- BaSr2O3 (P-3m1), -1% uniaxial strain along [0001]: rigid-ion Morse (force field) average volume per atom 18.1 Å³/atom
- GaInO3 (R32, No. 155): PBEsol calculated band gap 1.62 eV; vs lab value: GaInO3 (β-Ga2O3 type, C2/m): band gap = 3.3 eV (approximate)
- ordered Si0.5Ge2.5N4 (Cc, No. 9), (001)-plane biaxial strain: -2.4%, cell clamped out of plane: PBEsol total energy per atom referenced to zero strain 19.45 meV/atom, average in-plane stress (σxx + σyy)/2 (tensile > 0) -11.16 GPa
- Pb4SSeTe2 (C2/m, No. 12): SCAN calculated smallest valence-to-conduction band gap at the same k-point 0.628 eV
- galena (lead sulfide), under uniaxial strain of -1.2% in the [001] direction: LDA+SOC (remark: doubtful: the gap is so narrow that the bands may be crossed or inverted) calculated smallest valence-to-conduction band gap at the same k-point 0.095 eV; vs lab value: unstrained PbS (rocksalt, Fm-3m): smallest direct gap = 0.41 eV (300 K)
- Ga2InN2Sb (Imm2, No. 44), -2% equibiaxial strain in (001): PBEsol average volume per atom 16.6 Å³/atom
- germanium selenide, 2D slab: PBEsol E_vac − E_VBM 4.27 eV
- Sn2NiCu2Ag3 (Pmm2, No. 25), -1.5% equibiaxial strain in (010): PBEsol (remark: doubtful) total energy per atom referenced to zero strain 3.899 meV/atom
- face-centered cubic platinum: LAK mean density of states in a window of roughly ±0.4 eV centred on EF 1.476 states/eV per atom
- Zn2CaP2 (P-3m1, No. 164), +1.5% equibiaxial strain in (11-20): HSE06@PBE calculated band gap 1.48 eV
- CFTS (Fmm2, No. 42): r2SCAN maximum atom-resolved spin moment 3.237 μ_B
- KCO2 (C2/m): rev-vdW-DF2 (remark: doubtful) hole eff. mass (directional harmonic avg.) 4.059 m₀
- ordered Ge1.5Si1.5N4 (Pm, No. 6), +0.8% equibiaxial strain in (001): r2SCAN lattice constant a 7.872 Å, unit-cell parameter b 3.017 Å, c-axis length 7.821 Å, theoretical density 4.286 g cm⁻³, mean nearest-neighbour (NN) spacing 1.770 Å, minimum distance from Ge to its nearest neighbors 1.805 Å
- GaNi2Gd6 (Immm, No. 71): PBE+U average volume per atom 25.6 Å³/atom
- TaW (Cmmm): PBEsol average volume per atom 16.5 Å³/atom
- titanium dioxide (P3_221, No. 154): PBE average volume per atom 20.2 Å³/atom; vs lab value: TiO2 (P42/mnm): volume = 10.41 Å³/atom (diffraction)
- MnFeCl4, sheet: HSE06 maximum atom-resolved spin moment 4.454 μ_B
- ZnZr3 (Pmm2, No. 25): PBE (remark: without LO-TO splitting) ω_max(Γ) 180 cm^-1
- gray antimony (Sb), under 1 GPa: PBEsol lowest optical phonon frequency at Γ (imaginary shown as negative) 87.12 cm^-1
- Zr5CN4 (C2/m, No. 12), (001)-plane biaxial strain: +3%, cell clamped out of plane: PBEsol mean nearest-neighbour (NN) spacing 2.294 Å, minimum distance from Zr to its nearest neighbors 2.280 Å, longest Zr bond length in the first coordination shell 2.388 Å
- ordered Ta0.75Nb0.25C (C2/m, No. 12), (001)-plane biaxial strain: +3%, cell clamped out of plane: r2SCAN mean nearest-neighbour (NN) spacing 2.244 Å, minimum distance from Ta to its nearest neighbors 2.237 Å, longest Ta bond length in the first coordination shell 2.295 Å
- NbZr2HfO8 (P-4m2, No. 115): PBEsol average volume per atom 10.8 Å³/atom
- Al2Au2Pr (P4/nmm, No. 129), +0.75% equibiaxial strain in (110): SevenNet-l3i5 (machine-learned potential) total energy per atom referenced to zero strain 0.672 meV/atom, average in-plane stress (σxx + σyy)/2 (tensile > 0) 0.692 GPa
- CoMnF4 (Cmm2, No. 35), under uniaxial strain of +0.8% in the [010] direction: PBE maximum atom-resolved spin moment 4.546 μ_B, total energy per atom referenced to zero strain 0.176 meV/atom, stress along the uniaxial loading direction (positive for tension) 1.008 GPa
- Y2CsCAs (P4mm, No. 99): WC (remark: doubtful) electron effective mass m* 0.63 m₀
- V4HfC3 (P6_3/mmc, No. 194), under 7.5 GPa: r2SCAN lattice constant a 2.913 Å, c-axis length 23.58 Å, theoretical density 8.017 g cm⁻³, mean nearest-neighbour (NN) spacing 2.135 Å, minimum distance from C to its nearest neighbors 1.987 Å, longest C bond length in the first coordination shell 2.075 Å
- Ga4Al2N3As3 (P3m1): PET-MAD-S 1.6 (machine-learned potential) elastic stiffness c44 51.75 GPa, Poisson's ratio (Voigt–Reuss–Hill average) 0.276, longitudinal wave velocity of the polycrystalline aggregate 5.885 km/s, polycrystalline transverse sound velocity 3.273 km/s, θD from the mean sound velocity 428.1 K
- Sn4Li9 (P6_3/mmc, No. 194), +0.8% equibiaxial strain in (0001): PBE mean density of states in a window of roughly ±0.4 eV centred on EF 0.237 states/eV per atom, total energy per atom referenced to zero strain 0.447 meV/atom, average in-plane stress (σxx + σyy)/2 (tensile > 0) 0.649 GPa
- 2H-silicon carbide, initially wurtzite: HSE06 calculated band gap 3.21 eV; vs lab value: band gap = 3.2 eV (2H)
- cubic BaZrO3 (Pm-3m), at 3 GPa: GW (G0W0@PBE) calculated band gap 4.57 eV; vs lab value: BaZrO3 (perovskite, Pm-3m) at ambient pressure: band gap = 5.0 eV (powder, optical spectroscopy)
- ZnMnTe2 (Cm, No. 8), (010)-plane biaxial strain: +1.5%, cell clamped out of plane: rev-vdW-DF2+U maximum atom-resolved spin moment 4.543 μ_B
- GeSb2Se4, 2D slab: PBEsol lowest optical phonon frequency at Γ (imaginary shown as negative) 39.43 cm^-1